DFT results

La2CoSn [R3m] by PBEsol → mean atomic volume 23.9 Å³ per atom
orthorhombic Pb3SrS4 [#65] by r2SCAN → mean atomic volume 27.0 Å³ per atom
D019 Co3W, under biaxial strain of -3% in the (10-10) plane by r2SCAN → mean atomic volume 10.9 Å³ per atom [expt.: unstrained Co3W (P63/mmc): volume = 11.69 Å³/atom (diffraction)]
orthorhombic AlGaTe2Se [#36] by rVV10 → mean atomic volume 28.0 Å³ per atom
cubic AlAuTi [#216] by PBEsol → mean atomic volume 18.3 Å³ per atom
FeRh3AlGa [I4/mmm] by r2SCAN → mean atomic volume 13.4 Å³ per atom
hexagonal AlTi4AsN2 [#187] by AM05 → mean atomic volume 12.7 Å³ per atom
cubic PtTiSi [#216] by PBEsol → mean atomic volume 16.6 Å³ per atom
rhombohedral ordered Hg0.4Zn0.6S0.6Se0.4 [#160] by LDA → mean atomic volume 22.1 Å³ per atom
B1 gallium mononitride, under biaxial strain of +1.5% in the (110) plane by HISS → mean atomic volume 9.3 Å³ per atom [expt.: unstrained GaN (P63mc): volume = 11.52 Å³/atom (diffraction)]
AgTlSe2 [R-3m] by PBEsol → mean atomic volume 22.5 Å³ per atom [expt.: AgTlSe2 (P-31m): volume = 28.01 Å³/atom (diffraction)]
rhombohedral Sc4Sr2BaO9 [#166] by rigid-ion Morse (force field) → mean atomic volume 14.3 Å³ per atom
rhombohedral Ga5N2As3 [#160], pressure: 3 GPa by r2SCAN → mean atomic volume 17.4 Å³ per atom
RuSi [Immm] by PBEsol → mean atomic volume 13.2 Å³ per atom
α-titanium(III) bromide by HSE06+D3(BJ) → mean atomic volume 27.2 Å³ per atom [expt.: volume = 28.21 Å³/atom (diffraction)]
monoclinic ordered Sc0.5In0.5WN3 [#6], under biaxial strain of -2% in the (100) plane by HSE06 → mean atomic volume 13.9 Å³ per atom
rhombohedral PdZr2N [#160] by r2SCAN+rVV10 → mean atomic volume 15.6 Å³ per atom
FeSi2 [P4/mmm] by PBEsol → mean atomic volume 12.2 Å³ per atom [expt.: volume = 12.88 Å³/atom (diffraction)]
tetragonal CdK2GeO4 [#82] by BEEF-vdW → mean atomic volume 17.8 Å³ per atom
tetragonal Al3Rh2Ti [#123], under biaxial strain of +1.5% in the (001) plane by r2SCAN → mean atomic volume 14.4 Å³ per atom
rock-salt titanium(IV) carbide [#225], -0.75% [001] uniaxial strain by PBEsol → mean atomic volume 9.8 Å³ per atom [expt.: unstrained TiC (Fm-3m): volume = 10.13 Å³/atom (diffraction)]
orthorhombic ZnIrMg [#38] by PET-MAD-S 1.6 (machine-learned potential) → mean atomic volume 14.6 Å³ per atom
Co3Ge [I4/mmm] by PBEsol → mean atomic volume 10.8 Å³ per atom
VRuCoSi3 [R3m] by r2SCAN → mean atomic volume 14.0 Å³ per atom